DFT results

With r²SCAN+D3(BJ), we obtain for Sn2TiHfS5Se3 (space group Pm, #6) a DOS within ~0.4 eV of E_F of 0.171 states/eV per atom and a formation energy referenced to the Pm phases of Ti2Sn2S5Se3 and Hf2Sn2S5Se3 of -2.760 meV per atom.
With GGA-PBEsol, we obtain for the (100) surface plane of VO2(R) (11.3-Å-thick slab) a DOS within ~0.2 eV of E_F of 0.472 states/eV per atom and a spin polarization near E_F of 79.61 %.
With r²SCAN, we obtain for NbWGe2Si2 (space group C2/m) a lattice parameter along the a axis of 8.765 Å, a b of 3.297 Å, a unit-cell edge length c of 6.615 Å, a density of 8.950 g/cm3, an average nearest-neighbour interatomic distance of 2.668 Å and a β (conventional cell) of 111.8 deg.
Calculations on NaCuCl2 (sodium copper chloride) (space group P3m1, #156) with GGA-PBE yield an incompressibility of 27 GPa.
Calculations on the (11-20) surface plane of Cu-Cd-Sn compound Cu2CdSn (space group P-6m2, #187) (8.4-Å-thick slab) with GGA-PBE yield a DOS within ~0.2 eV of E_F of 0.491 states/eV per atom.
Calculations on tapiolite Ta2FeO6 with HSE yield a magnetic moment of 0.44 μB/atom.
With r²SCAN, we obtain for the (110) surface of Mn2CoPd (space group P4/mmm) (4.1 Å film) a magnetic moment of 2.48 μB/atom.
Calculations on InGa3N4 (space group Amm2) (under -0.5% of biaxial strain in the (010) plane ({110} on the underlying cubic axes)) with PBE+D3 yield a calculated largest eigenvalue gap in the neighborhood of the Fermi level of 0.778 eV and a calculated energy of the lowest unoccupied state relative to the highest occupied state of 0.778 eV. Experiment gives In0.25Ga0.75N (alloy, wurtzite, P63mc) a band gap of 2.71 eV (film, spectroscopic ellipsometry).
With AM05, we obtain for a neutral missing nickel atom in NiSi2 (nickel silicide) (space group Fm-3m, #225) (calculated in a cell of 24 atoms) a DOS within ~0.4 eV of E_F of 0.286 states/eV per atom.
With PBE+D3(BJ), we obtain for an antimony-on-sulfur substitution (site 1 of 4) in Sn3PtS8 (tin platinum sulfide) (space group P-1, #2) (substitution level 1/16) (remark: doubtful: the moment doesn't fit the electron count, so bands are partly filled on this k-mesh) a total magnetization of the cell of 0.778 μ_B and a largest single-site spin moment (m_max) of 0.151 μ_B.
With GGA-PBE, we obtain for the (100) surface plane of Pb4SnSe5 (lead tin selenide) (space group I4/mmm, #139) (4.3-Å-thick slab) (remark: doubtful: it includes the strain energy of another functional's geometry) a γ_surf of 0.20 J/m2.
With r²SCAN, we obtain for the (100) surface of SnSb (space group I-4m2) (8.9 Å film) a vacuum work function of 4.37 eV.